First-principles data

1. rhombohedral nickel oxide (NiO) in R3̄m: DSH calculated largest gap near E_F 4.475 eV, calculated E_LUMO − E_HOMO 4.475 eV, maximum local spin moment 1.789 μB; vs measured: band gap 4.0 eV (powder, O K-edge x-ray emission and absorption), ordered moment 2 μB (rhombohedral, for Ni, neutron diffraction)
2. orthorhombic manganese(II) fluoride (MnF₂) in Pbcn, point defect Hᵢ⁰, periodic cell with 24 atoms: hybrid DFT (HSE06) calculated largest gap near E_F 3.518 eV, calculated E_LUMO − E_HOMO 3.518 eV, total magnetization of the cell 1 μB, maximum local spin moment 4.454 μB; vs measured: undoped MnF2 (rutile, P42/mnm): band gap 9.0 eV
3. monoclinic La1 Ni2 O4 in C2/c, point defect K_La, substitution level 1/4: r2SCAN50 calculated largest gap near E_F 4.543 eV, calculated E_LUMO − E_HOMO 4.543 eV, total magnetization of the cell 6 μB, maximum local spin moment 1.155 μB
4. monoclinic cobalt metagermanate (CoGeO₃) in C2/c, point defect Ge_Co⁰ (site 2 of 2), periodic cell with 40 atoms: CAM-B3LYP calculated largest gap near E_F 5.724 eV, calculated E_LUMO − E_HOMO 5.724 eV, total magnetization of the cell 21 μB, maximum local spin moment 2.701 μB
5. CdZn7SeTe7 in P1, neutral Zn vacancy (site 1 of 7), 32-atom cell: hybrid DFT (HSE06) calculated largest gap near E_F 1.696 eV, calculated E_LUMO − E_HOMO 0.000 eV
6. rhombohedral Br3 Ir1 Te6 in R3̄c: hybrid DFT (HSE06) calculated largest gap near E_F 1.671 eV, calculated E_LUMO − E_HOMO 1.671 eV
7. antifluorite dimagnesium carbide, point defect Se_C, substitution level 1/16: AM05 (remark: doubtful: the moment doesn't fit the electron count, so bands are partly filled on this k-mesh) calculated largest gap near E_F 0.468 eV, calculated E_LUMO − E_HOMO 0.000 eV
8. cadmium germanium phosphide chalcopyrite, point defect Fe_Cd, substitution level 1/8: DD-PBE0 calculated largest gap near E_F 0.955 eV, calculated E_LUMO − E_HOMO 0.955 eV, total magnetization of the cell 4 μB, maximum local spin moment 3.315 μB; vs measured: undoped CdGeP2 (I-42d): band gap 1.8 eV
9. cubic barium zirconate, point defect Ti_Zr, substitution level 1/8: hybrid DFT (HSE06) calculated largest gap near E_F 4.213 eV, calculated E_LUMO − E_HOMO 4.213 eV; vs measured: undoped BaZrO3 (perovskite, Pm-3m): band gap 5.0 eV (powder, optical spectroscopy)
10. rhombohedral Al5 As7 In3 P1 in R3m: B3PW91 calculated largest gap near E_F 1.772 eV, calculated E_LUMO − E_HOMO 1.772 eV
11. monoclinic Mg1 S1 Se5 Zn5 in Cm, point defect v_Se⁰ (site 3 of 5), periodic cell with 36 atoms: r2SCAN0 (remark: doubtful: the k-mesh, or the interpolation on it, may be too coarse) calculated largest gap near E_F 3.289 eV, calculated E_LUMO − E_HOMO 3.289 eV
12. thortveitite (Sc2Si2O7) in C2/m, Li substituting for Si, 1 in 6: RS-DDH calculated largest gap near E_F 3.450 eV, calculated E_LUMO − E_HOMO 2.773 eV, total magnetization of the cell 3 μB, maximum local spin moment 0.683 μB
13. monoclinic Cl2 O5 Sb4 in P2₁/c, point defect Te_Cl, substitution level 1/8: DFT-PBEsol calculated largest gap near E_F 1.761 eV, calculated E_LUMO − E_HOMO 0.074 eV; vs measured: undoped Cl2 O5 Sb4 (monoclinic, P21/c): band gap 3.36 eV (powder, UV-vis diffuse reflectance)
14. Cu2CdSnTe4 in I-42m, Se substituting for Cd, 1 in 4: hybrid DFT (HSE06) calculated largest gap near E_F 0.854 eV, calculated E_LUMO − E_HOMO 0.854 eV
15. HfGe2Si3N8 in C2/m, Ga substituting for Si (6-fold site), 1 in 6: hybrid DFT (HSE06) calculated largest gap near E_F 2.149 eV, calculated E_LUMO − E_HOMO 0.000 eV, total magnetization of the cell 1 μB, maximum local spin moment 0.190 μB
16. orthorhombic silver dicyanamide (AgC₂N₃) in Pnma: hybrid DFT (HSE06) calculated largest gap near E_F 4.800 eV, calculated E_LUMO − E_HOMO 4.800 eV